Computed values

r2SCAN, from the Fermi surface run on Hf₂Pt intermetallic [I4/mmm] finished: average plasma frequency = 5.32 eV
r2SCAN, from the Fermi surface run on iridium silicide Ir₄Si₅ [P2₁/m] finished: average plasma frequency = 3.53 eV
r2SCAN, from the Fermi surface run on Bi₃Te₂S₂ [C2/m] finished: average plasma frequency = 2.91 eV
r2SCAN+rVV10, from the Fermi surface run on indium telluride In₅Te₆ [R3̄m] finished: average plasma frequency = 4.13 eV
r2SCAN, from the Fermi surface run on Zr₂Zn₂Al intermetallic [Cmmm] finished: average plasma frequency = 3.15 eV
r2SCAN, from the Fermi surface run on 1T-TiSe₂ finished: average plasma frequency = 2.01 eV [lab value: plasma energy 0.992 eV (single crystal, in the basal plane, 300 K, Drude-Lorentz fit to infrared reflectance)]
r2SCAN, from the Fermi surface run on zirconium iridium germanide ZrIrGe [Pnma] finished: average plasma frequency = 2.94 eV
r2SCAN+rVV10, from the Fermi surface run on calcium ruthenium arsenide CaRu₂As₂ [I4/mmm] finished: average plasma frequency = 3.89 eV
r2SCAN+rVV10, from the Fermi surface run on monoclinic RhBi₂ finished: average plasma frequency = 2.04 eV
r2SCAN, from the Fermi surface run on HfPdCu intermetallic [I4mm] finished: average plasma frequency = 4.46 eV
r2SCAN+rVV10, from the Fermi surface run on platinum germanide Pt₂Ge₃ [Pnma] finished: average plasma frequency = 3.89 eV
r2SCAN, from the Fermi surface run on titanium gallium carbide Ti₄GaC₃ [P6₃/mmc] finished: average plasma frequency = 3.13 eV
r2SCAN, from the Fermi surface run on Na6Ba2Mg [C2/m] finished: average plasma frequency = 2.43 eV
r2SCAN, from the Fermi surface run on yttrium tantalum nitride YTa₂N₄ [Cmcm] finished: average plasma frequency = 2.83 eV
r2SCAN+rVV10, from the Fermi surface run on Y5Si2Bi2 [Cmce] finished: average plasma frequency = 1.86 eV
r2SCAN, from the Fermi surface run on LaRhAl₆ intermetallic [P4/mmm] finished: average plasma frequency = 4.52 eV
r2SCAN, from the Fermi surface run on scandium rhodium carbide Sc₃RhC₄ [C2/m] finished: average plasma frequency = 2.01 eV
r2SCAN, from the Fermi surface run on Ca₂AgGa₇ intermetallic [P4̄m2] finished: average plasma frequency = 4.77 eV
r2SCAN, from the Fermi surface run on Mn₃Ni₅ intermetallic [Cmmm] finished: average plasma frequency = 3.62 eV
r2SCAN, from the Fermi surface run on hexagonal Co2Ge [P63/mmc] finished: average plasma frequency = 2.68 eV
r2SCAN+rVV10, from the Fermi surface run on Pd2Se3 [Pbcn] finished: average plasma frequency = 3.26 eV
r2SCAN, from the Fermi surface run on Cu₄Au₃Al intermetallic [P4/mmm] finished: average plasma frequency = 7.75 eV
r2SCAN, from the Fermi surface run on scandium tin nitride Sc₃SnN [Pm3̄m] finished: average plasma frequency = 3.71 eV
r2SCAN, from the Fermi surface run on YFe₂Al₁₀ intermetallic [Cmcm] finished: average plasma frequency = 1.52 eV